Formula	Space group	Case	Functional	Remark	Result	experiment
AgK2LiO2	I4/mmm, tetragonal	-	r²SCAN+D3(BJ)	-	mean atomic volume 19.1 Å3/atom	-
Sr4Br7Cl	P-43m	-	PET-OMAD-S (machine-learned potential)	-	mean atomic volume 31.9 Å3/atom	-
Al2O3	Cmc21, orthorhombic	+3% (001) biaxial strain, out-of-plane dimension fixed	r2SCAN	-	E(ε) − E(0) 20.46 meV per atom; ⟨σ_∥⟩ (tension positive) 8.558 GPa	-
Ga5CoHf	P4/mmm, tetragonal	-	r2SCAN	-	calculated density 8.871 g/cm³; mean nearest-neighbour (NN) spacing 2.541 Å; cell parameter a 4.098 Å; unit-cell parameter c 6.531 Å; Co-site bond length averaged over the 8 nearest neighbours 2.416 Å	-
PtHfO4	I41md, tetragonal	-	vdW-DF-C09	-	effective mass of electrons 0.95 m_e	-
IrRbNaKH6	F-43m, cubic	-	B1WC	-	calculated electronic band gap 4.87 eV	-
Ca3Ga2As4	C2/c	-	r²SCAN+SOC	-	formation energy -1.03 eV per atom	-
InZn2Ti3	P4/mmm, tetragonal	-	PBEsol	-	elastic tensor component C33 164.0 GPa; elastic tensor component C44 95.36 GPa; VRH Poisson's ratio 0.298; longitudinal sound velocity v_l (polycrystalline) 5.336 km s⁻¹; transverse wave speed c_T in a polycrystalline solid 2.864 km s⁻¹; θ_D from elastic constants 377.6 K	-
hexagonal GaInO3	-	under biaxial strain of +0.8% in the (11-20) plane	optPBE-vdW	-	mean atomic volume 12.2 Å3/atom	unstrained GaInO3 (P63/mmc): volume = 11.42 Å³/atom (diffraction)
BaNaSF	P4/nmm, tetragonal	-	PBEsol	-	minimum optical phonon frequency ω_min at the Γ point (imaginary modes negative) 70.92 cm⁻¹; average ε_∞ 3.815; mean long-wavelength refractive index 1.953; optical birefringence (extraordinary minus ordinary) -0.079	-
Ga2InBSb3P	Cm, monoclinic	+2% (010) biaxial strain, out-of-plane dimension fixed	PBEsol	-	calculated electronic band gap 0.00 eV	-
Zn6SeSTe4	I222, orthorhombic	under biaxial strain of -2.4% in the (010) plane	HSE06	-	cell parameter a 4.154 Å; b lattice parameter 7.251 Å; unit-cell parameter c 18.43 Å; calculated density 6.064 g/cm³; mean nearest-neighbour (NN) spacing 2.545 Å; shortest S–X distance (X in the first shell) 2.435 Å	-
anti-Ruddlesden–Popper Bi2Ca4O	-	-	r2SCAN	-	mean atomic volume 26.4 Å3/atom	-
CrHf2N	R-3m, rhombohedral	-	LDA	-	magnetic moment 0.53 μB/atom	-
ordered Mg0.25Hg0.75S0.5Te0.5	R3m, rhombohedral	under biaxial strain of +1% in the (0001) plane	PBEsol	-	minimum optical phonon frequency ω_min at the Γ point (imaginary modes negative) 17.50 cm⁻¹	-
V	Im-3m, cubic	R-3m symmetry prior to optimization	PBEsol	-	bulk elastic modulus 198 GPa	bulk modulus = 158 GPa
WAlSe4	Cmmm	-	vdW-DF-cx	-	mean atomic volume 22.1 Å3/atom	-
Y4NbV3Si4	I-42m	-	r2SCAN	doubtful	formation energy -0.66 eV per atom	-
Rb2CsTeF	P4/mmm, tetragonal	-	r2SCAN	-	θ_D from elastic constants 167.1 K	-
InYS2	R-3m, rhombohedral	-	PBEsol	-	θ_D from elastic constants 280.4 K	-
Rh4TiCd3	P4/mmm, tetragonal	-	HSE06	-	formation energy -0.49 eV per atom	-
ordered GeS1.5Te0.5	Pmn21, orthorhombic	-	rVV10	-	calculated density 4.176 g/cm³; mean nearest-neighbour (NN) spacing 2.403 Å; cell parameter a 3.365 Å; b lattice parameter 7.050 Å; unit-cell parameter c 12.37 Å; Ge-site bond length averaged over the 6 nearest neighbours 2.696 Å	-
Mo	Im-3m	-	PBEsol	doubtful: two programs disagree under PBEsol	e-ph coupling constant 0.427	electron–phonon coupling constant = 0.41 (bcc)
NiRh2YB	P4/mmm, tetragonal	-	GAM	-	mean density of states in a window of roughly ±0.2 eV centred on E_F 0.058 states/eV per atom	-